Computed values

WC run on ordered Hf0.5Zr0.5N [P-6m2, no. 187], (11-20) face, 7.9 Å film finished: electron work function = 3.25 eV
DFT (LDA) run on SnGeSeTe [R3m] (remark: doubtful: it includes the strain energy of another functional's geometry) finished: heat of formation = -0.28 eV atom⁻¹
DFT-PBE run on Co, (111) slab, about 14 Å thick finished: magnetic moment = 1.65 Bohr magnetons per atom
DFT-PBE run on Ni2SeS [P-6m2], (11-20) surface, 3.6 Å film finished: density of states within about 0.2 eV of the Fermi energy = 1.014 states/eV per atom
DFT-PBE run on B2 ZnMn, substitutional aluminum on the zinc site (Al(Zn)), 1 in 16 finished: ΔE_sub = -0.18 eV
DFT-r2SCAN run on ordered Hf0.25Zr0.5Ti0.25O2 [Amm2, no. 38] (remark: doubtful) finished: hole effective mass (harmonic mean over directions) = 1.740 m_0
HSE06@PBE run on SnP2S6 [R3, no. 146] finished: theoretical bandgap energy = 2.06 eV; vs expt.: band gap 2.3 eV (layered rhombohedral R3, single crystal, UV-Vis-NIR transmission)
DFT-PBE run on TaGe2 [P6_222, no. 180], (0001) face, 6.7 Å film finished: density of states within about 0.2 eV of the Fermi energy = 0.939 states/eV per atom
DFT-r2SCAN run on zinc-blende Si0.5Ge0.5, (110) face, 5.9 Å film, hydrogen-capped finished: excess energy per unit surface area vs. the bulk and free H2 molecules = 0.230 J m-2
HSE06@PBE run on ordered In0.5Ga0.5Se [R3m, no. 160], two-dimensional crystal, 2 layers (remark: doubtful) finished: ionization potential = 6.08 eV
HSEsol run on ordered In0.25Ga0.75As [P3m1, no. 156], substitutional antimony on the arsenic site (Sb(As)) (site 7 of 8), 1 in 24 finished: theoretical maximum bandgap in the neighbourhood of the Fermi energy = 0.582 eV, theoretical electronic gap between occupied and empty levels = 0.582 eV; vs expt.: In0.25Ga0.75As (alloy, F-43m): band gap 1.18 eV (film, strained on GaAs, optical measurement)
SevenNet-0 (machine-learned potential) run on Ni3Au2 [R-3m] finished: elastic modulus C44 = 21.98 GPa
PBE0@PBE run on orthorhombic InLiSe2, (010) face, 12.8 Å film finished: theoretical smallest valence-to-conduction band gap at the same k-point = 3.342 eV; vs expt.: bulk InLiSe2 (Pna21): band gap 2.86 eV
LAK run on ordered W0.5Mo0.5O3 [Pmc2_1, no. 26], two-dimensional crystal, 1 layer finished: theoretical bandgap energy = 1.49 eV
DFT-PBE run on GaIn2Sc3N6 [C2/m, no. 12] finished: theoretical density = 6.087 g/cm3, average nearest-neighbor distance = 2.224 angstrom, a-axis lattice constant = 10.22 angstrom, lattice constant b = 4.544 angstrom, length of lattice vector c = 6.442 angstrom, lattice parameter β (conventional cell) = 109.0 deg
DFT-PBE run on ScInGe2O7 [C2] finished: hole effective mass (harmonic mean over directions) = 1.566 m_0, shear modulus (VRH average) = 50.12 GPa, Young's modulus (Voigt–Reuss–Hill average) = 133.7 GPa, ν_VRH = 0.334, longitudinal wave speed c_L in a polycrystal = 6.486 km s⁻¹, transverse sound velocity v_t of the polycrystalline aggregate = 3.238 km s⁻¹
PET-OMat-S (machine-learned potential) run on Ni2CoTiSi2 [Pmc2_1, no. 26] finished: heat of formation = -0.58 eV atom⁻¹
DFT-r2SCAN run on AlCuCoTi [Pmm2, no. 25], (110) face, 6.5 Å film finished: surface energy per unit area = 1.62 J m-2
PET-OMAD-S (machine-learned potential) run on PdPtGeSi [P2_1/m, no. 11], substitutional bismuth on the germanium site (Bi(Ge)), 1 in 8 finished: ΔE_sub = 1.34 eV
MACE-MPA-0 (machine-learned potential) run on ilmenite-type MgGeO3 [R-3, no. 148], neutral hydrogen at an interstitial site (H(i)), 40-atom cell, from the pure elements finished: defect formation enthalpy ΔH_f = 0.60 eV
SevenNet-l3i5 (machine-learned potential) run on AlInO3 [R3c, no. 161] finished: average volume per atom = 10.6 Å^3/atom
DFT (LDA) run on ordered Ga0.5Al0.5N [Cm, no. 8], neutral interstitial aluminum (Al(i)), 36-atom cell finished: total spin moment m_s of the cell = 0.997 μB, maximum local spin moment = 0.443 μB
PET-OMat-S (machine-learned potential) run on hexagonal NbSi2 finished: average volume per atom = 14.8 Å^3/atom; vs expt.: volume 14.60 Å³/atom (diffraction)
PBE+D3(BJ) run on BiAsSb2S2Te4 [Cm, no. 8] finished: heat of formation = -0.16 eV atom⁻¹
MS2 run on Ni2YB2C [I4/mmm, no. 139] finished: density of states within about 0.4 eV of the Fermi energy = 0.413 states/eV per atom
LAK run on ordered AlP0.2As0.8 [R3m, no. 160], substitutional germanium on the phosphorus site (Ge(P)), 1 in 4 (remark: doubtful: it includes the strain energy of another functional's geometry) finished: ΔE_sub = 2.63 eV
DFT-PBE run on rock-salt ZrN, substitutional sulfur on the nitrogen site (S(N)), 1 in 16 (remark: doubtful: it includes the strain energy of another functional's geometry) finished: ΔE_sub = 2.42 eV
PBE+D3(BJ) run on rock-salt LiCl [Fm-3m, no. 225], (110) face, 10.7 Å film finished: surface energy per unit area = 0.53 J m-2
PBE+D3(BJ) run on ordered In0.5Al0.25Ga0.25S0.5Se0.5 [Pm, no. 6] finished: electron effective mass m* = 0.16 m_0
DFT-PBE run on Au2Sc [I4/mmm, no. 139], (001) face, 8.8 Å film finished: theoretical bandgap energy = 0.00 eV
r2SCAN+rVV10 run on SnSSe [P2/m, no. 10], substitutional tellurium on the selenium site (Te(Se)), 1 in 8 (remark: doubtful: it includes the strain energy of another functional's geometry) finished: ΔE_sub = 0.62 eV
DFT-r2SCAN run on Zr3SeS5, sheet finished: theoretical bandgap energy = 1.27 eV